Crystal; Space group; Case; Method; Remark; Result; expt.
YbCo2Si2; Fmmm; -; PBEsol; doubtful; average DOS within approximately ±0.4 eV of the Fermi level 2.335 states/eV per atom; -
LiAlMo2O8; P-1; Ta substituting for Mo (site 1 of 2), 1 in 8; r²SCAN0; -; "theoretical HOMO-LUMO energy gap ΔE_HL 3.898 eV; total spin moment m_s of the cell 1 μ_B; largest on-site spin moment 0.836 μ_B"; -
Au₃SrSi₂; #2; gallium-for-silicon substitution (6-fold site), substituted fraction x = 1/8; BLYP; doubtful: it includes the strain energy of another functional's geometry; substitution energy E_sub -0.44 eV; -
AlGaSc; #187; cadmium-for-gallium substitution, substituted fraction x = 1/12; HSE06; -; substitution energy E_sub 0.66 eV; -
Pt₂YCa; #123; (110) facet, t_film = 9.8 Å; vdW-DF-C09; -; average DOS within approximately ±0.2 eV of the Fermi level 0.512 states/eV per atom; -
In3Al4P6As; Cm; neutral In vacancy (site 2 of 3), 42-atom cell, from the pure elements; r2SCAN; -; E_form 4.60 eV; -
AlGa₂InAs₄; #38; neutral gallium vacancy, calculated in a cell of 64 atoms; r2SCAN; -; "theoretical largest spacing between adjacent energy levels near the Fermi level 0.761 eV; theoretical HOMO-LUMO energy gap ΔE_HL 0.000 eV"; -
triclinic silver dimolybdate; -; tungsten-for-molybdenum substitution (4-fold site), substituted fraction x = 1/8; HSE06; doubtful: this method may have relaxed the cell to another structure than the given one; "theoretical largest spacing between adjacent energy levels near the Fermi level 3.402 eV; theoretical HOMO-LUMO energy gap ΔE_HL 3.402 eV"; undoped Ag2Mo2O7 (P-1): band gap 2.63 eV (diffuse reflectance)
GaIn₅NAs₅; #1; tin-for-indium substitution (site 5 of 5), substituted fraction x = 1/10; HSE06; -; theoretical HOMO-LUMO energy gap ΔE_HL 0.000 eV; -
TaSn3S4Se4; Pm; sheet, 1 layer; HSE06+D3(BJ); doubtful: it includes the strain energy of another functional's geometry; ΔE_f -0.49 eV per atom; -
AgHfSc; -; (001)-cut slab, ~12 Å thick ({001} of the parent tetragonal lattice); SOGGA; -; work function Φ 3.78 eV; -
Sn₂Pd₈Pt; -; (001)-cut slab, film thickness ~12 Å, plane indexed on the ordered lattice; r²SCAN-L; -; average DOS within approximately ±0.2 eV of the Fermi level 0.586 states/eV per atom; -